Formula & Symmetry & Theory & Calculated band gap [eV] & measured \\
\hline
orthorhombic In$_{2}$GeS & Pna2$_{1}$, No. 33 & HSE & 0.71 & - \\
hexagonal Pd2Ge & P-62m & r²SCAN & 0.00 & - \\
monoclinic OsSi$_{2}$S$_{2}$ & P2$_{1}$/c, No. 14 & r²SCAN & 0.91 & - \\
pyrite-type NiAs2 & Pa-3 & HSE & 0.00 & NiAs2 (β, rammelsbergite, marcasite type, Pnnm): band gap = 0.05 eV (ceramic, approximate thermal gap from 400-500 K data, sintered sample, resistivity versus temperature) \\
CaB2O4 & P21/c & HSE & 8.49 & - \\
rhombohedral KAcS$_{2}$ & R$\bar{3}$m, No. 166 & HSE & 3.77 & - \\
Sc2WN4 & Fd-3m & an optimally tuned hybrid with spin-orbit coupling & 1.76 & - \\
BaV2O6 & C2/m & HSE & 4.46 & - \\
rhombohedral Bi$_{6}$WO$_{12}$ & R$\bar{3}$, No. 148 & HSE & 3.42 & - \\
monoclinic Ni$_{4}$VO$_{4}$(PO$_{4}$)F$_{2}$ & P2$_{1}$/c, No. 14 & r²SCAN & 1.79 & - \\
hexagonal ordered W$_{0.5}$Mo$_{0.5}$Se$_{2}$ & P$\bar{6}$m2, No. 187 & HSE & 1.38 & W0.5Mo0.5Se2 (monolayer, P63/mmc): optical gap = 1.63 eV (monolayer, 12 K, photoluminescence) \\
wurtzite MgS & - & HSE & 4.56 & - \\